First-principles data

[DFT (PBEsol)] tetragonal V₂Ir₃Zn [#123]: formation energy per atom = -0.44 eV/atom
[optB88-vdW] Hg2SnSiAs4 [Ama2] (remark: doubtful: it includes the strain energy of another functional's geometry): formation energy per atom = 0.00 eV/atom
[DFT (PBEsol)] cubic PuIn₃ [#221]: lattice parameter a = 4.568 angstrom, mass density = 10.25 g/cm³, average distance from each atom to its closest neighbor = 3.230 angstrom [measured: a = 4.607 Å (partially ordered AuCu3 type), density = 9.9 g/cm³ (partially ordered AuCu3 type, X-ray)]
[DFT (PBEsol)] PbHg2ZnTe4 [R3m]: volume per atom = 35.3 Å3/atom
[SevenNet-l3i5 (machine-learned potential)] rhombohedral CuZn₅Ga₄ [#166] (remark: doubtful: it relaxed to a cell whose proportions differ from the given one's by over 8%): volume per atom = 16.5 Å3/atom
[r²SCAN+rVV10] tetragonal Fe₃MnNi₁₂ [#123]: formation energy per atom = -0.16 eV/atom
[GAM] monoclinic Sc₄SbTe₃S [#8] (remark: doubtful: it includes the strain energy of another functional's geometry): formation energy per atom = -0.76 eV/atom
[PET-OMat-S (machine-learned potential)] Co4ZnIn3 [P4/mmm]: compression modulus = 131 GPa
[DFT (PBEsol)] tetragonal ErTiSi [#129], +2.4% biaxial strain in the (110) plane (remark: doubtful: the cells may be in different spin or electronic states, so their differences needn't come from the stated change): density of states within about 0.2 eV of the Fermi energy = 2.601 states/eV per atom, electron spin polarization in an energy window around E_F = -65.33 %, ΔE vs. the undeformed cell = -3.175 meV/atom
[HSE06 hybrid DFT] CdZnGeSe4 [I-4]: lattice parameter a = 5.545 angstrom, cell parameter along the c axis = 11.84 angstrom, mass density = 5.167 g/cm³, average distance from each atom to its closest neighbor = 2.434 angstrom, shortest center-to-vertex distance in the Ge coordination polyhedron = 2.376 angstrom, longest Ge bond length in the first coordination shell = 2.376 angstrom
[r2SCAN meta-GGA] monoclinic Cs₂BaPb₂Te₄ [#12], +2.4% shear strain between [001] and [010]: hole effective mass (harmonic mean over directions) = 1.133 mₑ, ΔE vs. the undeformed cell = 0.527 meV/atom, tangential stress = 0.157 GPa
[SevenNet-l3i5 (machine-learned potential)] cubic Nb₆InSn [#200]: formation energy per atom = -0.09 eV/atom
[MACE-MPA-0 (machine-learned potential)] tetragonal Zr₂CoNiPb₂ [#115]: volume per atom = 20.3 Å3/atom
[N12] monoclinic MnO [#8], at 4 GPa: largest atomic spin magnetic moment = 4.033 μB [measured: MnO (phase not stated) at ambient pressure: ordered moment = 4.58 μB (for Mn, type-II antiferromagnetic phase)]
[DFT (PBEsol)] tetragonal Y₂CoCu [#123] (remark: not the ground state): net magnetic moment μ = 0.13 μ_B/atom
[r2SCAN meta-GGA] rhombohedral MgSnBr₆ [#148]: elastic tensor component C33 = 58.10 GPa, elastic tensor component C44 = 19.89 GPa, longitudinal wave velocity of the polycrystalline aggregate = 3.259 km/s, transverse sound velocity v_t of the polycrystalline aggregate = 1.920 km/s, Debye temperature from elastic constants = 206.7 K
[HSE06 hybrid DFT] rhombohedral Ca₃NiMnO₆ [#167], -3.6% biaxial strain in the (11-20) plane, other dimensions held (remark: not the ground state): computed bandgap energy = 4.08 eV
[MS-B86bl] NaInO2 [R-3m], -2.4% uniaxial strain along [1-100]: computed E_g (direct) = 2.317 eV [measured: unstrained NaInO2 (R-3m): band gap = 3.9 eV (powder)]
[SevenNet-0 (machine-learned potential)] TlGaF6 [R-3]: formation energy per atom = -2.17 eV/atom
[HSE12] cubic Sc₃GeN [#221], at 12 GPa: computed bandgap energy = 0.00 eV
[optPBE-vdW] tetragonal InScSe₂ [#123] (remark: without LO-TO splitting): top zone-centre optical mode = 149 cm⁻¹
[DFT (PBEsol)] cubic ZnTiCl₆ [#225]: volume per atom = 26.8 Å3/atom
[r2SCAN meta-GGA] trigonal MgYRh₂Si₂ [#164]: volume per atom = 16.8 Å3/atom
[rVV10] monoclinic C₁₈H₈N₄O₂ [#14], at 2 GPa: volume per atom = 8.9 Å3/atom [measured: C18H8N4O2 (P21/c) at ambient pressure: volume = 10.16 Å³/atom (296 K, diffraction)]